First-principles data

hexagonal NbAs (#194) by PET-OMAD-S (machine-learned potential) => bulk modulus B_0 152 GPa; vs lab value: NbAs (tetragonal, I41md): bulk modulus 180 GPa (high-pressure XRD)
orthorhombic Nb₂CrSi₆ (#21) by PET-OMat-S (machine-learned potential) => bulk modulus B_0 177 GPa
rock-salt ZrN (#225) by PBE => bulk modulus B_0 250 GPa; vs lab value: bulk modulus 248 GPa
CuGaSTe (R3m) by PET-MAD-S 1.6+D3(BJ) (machine-learned potential) => bulk modulus B_0 60 GPa
hexagonal WSi₂ by PBEsol => bulk modulus B_0 235 GPa; vs lab value: WSi2 (I4/mmm): bulk modulus 222 GPa
trigonal NbMo₂CN₂ (#156) by SevenNet-0 (machine-learned potential) => bulk modulus B_0 306 GPa
ZrW3Si2Ge2 (Pmm2) by PET-OMat-S (machine-learned potential) (remark: doubtful: it relaxed to a cell whose proportions differ from the given one's by over 8%) => bulk modulus B_0 171 GPa
orthorhombic W₂MoO₉ (#65) by PET-OMat-S (machine-learned potential) => bulk modulus B_0 164 GPa
cubic perovskite MgTiO₃ by SCAN => bulk modulus B_0 205 GPa; vs lab value: MgTiO3 (R-3): bulk modulus 161 GPa (single crystal, high-pressure single-crystal X-ray diffraction)
tetragonal CSi₇ (#115) by GFN1-xTB (tight binding) => bulk modulus B_0 107 GPa
monoclinic AlB₃N₃P (#8) by MACE-MPA-0+D3(BJ) (machine-learned potential) => bulk modulus B_0 93 GPa
Ti3Zn (Pm-3m), on the lattice of Ti3Au by PBE => bulk modulus B_0 95 GPa
monoclinic Ti₂IrPtSi₄ (#6) by PET-MAD-S 1.6 (machine-learned potential) => bulk modulus B_0 147 GPa
trigonal InBNP (#156) by PBE+D3 => bulk modulus B_0 130 GPa
GeO2 (Pa-3) by PET-OMat-S (machine-learned potential) => bulk modulus B_0 231 GPa; vs lab value: GeO2 (rutile, P42/mnm): bulk modulus 258 GPa (K' fixed at 7)
orthorhombic Pt₄Pd₂GeSi₂ (#71) by PET-OMat-S (machine-learned potential) => bulk modulus B_0 172 GPa
orthorhombic ordered CdSe₀.₈Te₀.₂ (#44) by Stillinger-Weber (force field) => bulk modulus B_0 51 GPa
AgSi4 (Fmmm) by PET-MAD-S 1.6 (machine-learned potential) => bulk modulus B_0 92 GPa
trigonal MnRhAsBi (#156) by PET-OMat-S (machine-learned potential) => bulk modulus B_0 73 GPa
cubic Ag₃Bi (#221) by PET-OMAD-S (machine-learned potential) => bulk modulus B_0 82 GPa
2H-Si₀.₅Ge₀.₅ by GFN1-xTB (tight binding) => bulk modulus B_0 76 GPa
monoclinic CoMg₃O₄ (#6) by MACE-MPA-0 (machine-learned potential) => bulk modulus B_0 126 GPa
PbGeSi14 (P-4m2) by GFN1-xTB (tight binding) => bulk modulus B_0 75 GPa
rhombohedral HgCuTa₂O₆ (#155) by MACE-MPA-0 (machine-learned potential) => bulk modulus B_0 135 GPa
tetragonal NaLaTi₂O₆ (#123) by SevenNet-0 (machine-learned potential) => bulk modulus B_0 173 GPa
rhombohedral HgZnC₂O₆ (#148) by MACE-MPA-0 (machine-learned potential) => bulk modulus B_0 100 GPa
hexagonal ordered Sn₀.₅Ge₀.₅ (#194) by GFN1-xTB (tight binding) => bulk modulus B_0 98 GPa
trigonal CuGaO₂ (#156) by SevenNet-l3i5 (machine-learned potential) => bulk modulus B_0 114 GPa; vs lab value: CuGaO2 (delafossite, R-3m): bulk modulus 202 GPa (powder)
Ba3HfZr2O9 (Cmmm) by MACE-MPA-0 (machine-learned potential) => bulk modulus B_0 153 GPa
L12 Ag₃Au by WC => bulk modulus B_0 131 GPa
trigonal W₂MoReS₈ (#156) by GFN1-xTB (tight binding) (remark: doubtful: it relaxed to a cell whose proportions differ from the given one's by over 8%) => bulk modulus B_0 59 GPa
LiPd4HgAl2 (R-3m) by PET-OMat-S (machine-learned potential) => bulk modulus B_0 108 GPa